First-principles data

According to DFT (r2SCAN), neutral V_Sn (site 2 of 3) in ordered Sn₀.₃Ge₀.₆Si₀.₁ (Cm, #8) (30-atom host supercell, chemical potentials taken from the elemental phases) (remark: doubtful: it includes the strain energy of another functional's geometry) has a defect formation enthalpy ΔHf of 2.75 eV. At the DFT (PBE) level, the (11-20) surface of wurtzite ZnTe (P63mc) (10.7 Å film) shows an E_vac − E_VBM of 5.24 eV. When ZnTe (F-43m) is measured, the ionisation energy is 5.79 eV. According to MACE-MPA-0 (machine-learned potential), an ordered Mg₀.₅Zn₀.₅O(11-20) slab (P3m1, #156) (6.5-Å-thick slab) has a surface energy σ of 1.13 J/m². According to DFT (r2SCAN), ordered In₀.₅Ga₀.₅N (P3m1, #156) has a calculated maximum gap around the Fermi energy of 0.659 eV and a calculated electronic gap between occupied and empty levels of 0.659 eV. Experimentally, In0.5Ga0.5N (alloy, wurtzite, P63mc) has a band gap of 1.75 eV (film, 295 K, optical absorption).